[PET-OMat-S (machine-learned potential)] tetragonal NpP2 [P4/nmm]: V/N = 18.2 Å³ per atom
[DFT (r2SCAN)] In2O3 [Pbcn], +3.6% shear strain between [001] and [010]: average nearest-neighbor distance = 2.138 Å, smallest first-neighbour distance of oxygen = 2.124 Å, maximum first-shell bond length around oxygen = 2.312 Å
[hybrid DFT (HSE06)] monoclinic Ag3Au8 [C2/m]: ΔEf = -0.05 eV/atom
[DFT-LDA] ε-FeSi [P213], at 12 GPa (remark: without LO-TO splitting): highest-frequency Γ mode without LO–TO splitting = 521 cm⁻¹ [observed: FeSi (cubic, P213) at ambient pressure: highest zone-centre phonon 466 cm⁻¹ (single crystal, 20 K, infrared reflectivity with Kramers-Kronig analysis)]
[HSE12s] L12 AlNi3, +1.6% uniaxial strain along [111]: DOS within ~0.2 eV of EF = 0.220 states/eV per atom, spin polarisation near the Fermi level = 9.83 %, highest spin magnetic moment among all atomic sites = 0.877 μ_B [observed: unstrained AlNi3 (cubic Cu3Au type (L1_2), Pm-3m): ordered moment 0.075 μB (for Ni, magnetisation)]
[DFT (PBEsol)] monoclinic Co2Fe3Mn2Pt [C2/m], +1.2% uniaxial strain along [001]: a-axis lattice constant = 8.178 Å, unit cell dimension b = 5.721 Å, unit-cell parameter c = 5.838 Å, mass per unit volume = 10.22 g/cc, average nearest-neighbor distance = 2.495 Å, smallest first-neighbour distance of manganese = 2.495 Å
[OFR2] hexagonal Br3RbTi [P63/mmc], -0.8% biaxial strain in the (11-20) plane: DOS within ~0.2 eV of EF = 0.503 states/eV per atom
[DFT (r2SCAN)] tetragonal Cd4S5Zn [I-4m2], -1.6% biaxial strain in the (001) plane: strain perpendicular to the (001) plane = 2.208 %